Calculated properties

AgCaSeI (space group R-3m) (keeping the CaAgTeI lattice) was studied in HSE06+D3, where its calculated band gap equals 2.36 eV. Fe2TbB2 (space group I4/mmm) was studied in HSE12, where its calculated band gap equals 0.00 eV. Measurements on ZrSe2 (P-3m1) find a band gap of 1.18 eV. Within DFT-r2SCAN, zirconium diselenide (ZrSe2) (space group R-3m) is found to have a calculated band gap of 0.61 eV. YRh4CuGa2 (space group P4/mmm) was studied in DFT-r2SCAN, where its calculated band gap equals 0.00 eV. Within DFT (LDA), ordered Sn0.5Ge0.5O2 (space group I-4m2) (under biaxial strain of +2% in the (001) plane) is found to have a calculated band gap of 1.00 eV. Within MVS, Al2MoNaF6 (space group Fm-3m) is found to have a calculated band gap of 1.24 eV. Ga3Sr3Ge2SbO14 (space group P321) (under biaxial strain of +3% in the (0001) plane) was studied in DFT-HSE06, where its calculated band gap equals 4.81 eV. H2HgNCl (space group Pmma) (ε_[010] = -1%, uniaxial) was studied in DD-r²SCANH, where its calculated band gap equals 5.01 eV. In experiments on unstrained LaGaO3 (orthorhombic perovskite, Pnma), the band gap is 4.4 eV. Within DFT-HSE06, orthorhombic lanthanum gallate (sheared by +1.5% between the [001] and [010] axes) is found to have a calculated band gap of 5.44 eV. GaCuZr (space group F-43m) was studied in DFT-HSE06, where its calculated band gap equals 0.00 eV. ZnPb5S5Te (space group Cm) was studied in r²SCAN0, where its calculated band gap equals 2.34 eV. Within HISS, Ga2InZr (space group I-4m2) is found to have a calculated band gap of 0.00 eV. When SrGa2S4 (orthorhombic, Fddd) is measured, the band gap is 4.4 eV. SrGa2S4 (space group I422) was studied in optB88-vdW, where its calculated band gap equals 2.49 eV. InRbTe2 (space group I4/mcm) was studied in M05-2X, where its calculated band gap equals 4.29 eV. Within DFT-PBEsol, Zn3BeSe4 (space group Pm) (under biaxial strain of +1.6% in the (010) plane) is found to have a calculated band gap of 1.53 eV. Within DFT-HSE06, W4TiTa3 (space group P4/mmm) is found to have a calculated band gap of 0.00 eV. Within DFT-HSE06, AlAgSc2 (space group P4/mmm) (keeping the Sc2CuAl lattice) is found to have a calculated band gap of 0.00 eV. Experiment gives unstrained ZnCN2 (I-42d) a band gap of 4.32 eV (indirect gap). zinc cyanamide (ZnCN2) (space group R-3m) ((11-20) plane strained biaxially by -2.4%, remaining dimensions unchanged) was studied in B3LYP, where its calculated band gap equals 3.68 eV. As measured, Cu2ZnGeSe4 (phase not stated) has a band gap of 1.63 eV (direct). stannite copper zinc germanium selenide (space group I-42m) was studied in PBEsol0, where its calculated band gap equals 1.57 eV. Zn2SrF6 (space group P-31m) (ε_[1-100] = +2%, uniaxial) was studied in DFT-HSE06, where its calculated band gap equals 7.11 eV. Hf2CSe (space group R-3m) was studied in HSEsol, where its calculated band gap equals 0.00 eV. In the lab, YRbS2 (R-3m) shows an optical gap of 4.04 eV (at room temperature, from photoluminescence excitation spectra, on an Eu-doped single crystal). Within DFT-HSE06, YRbS2 (space group R3m) is found to have a calculated band gap of 3.43 eV. Within DFT-HSE06, MgYPdRh (space group F-43m) (on the lattice of MgYPdAg) is found to have a calculated band gap of 0.00 eV. lanthanum silver oxysulfide (LaAgOS) (space group Cmme) was studied in DFT-HSE06, where its calculated band gap equals 2.62 eV.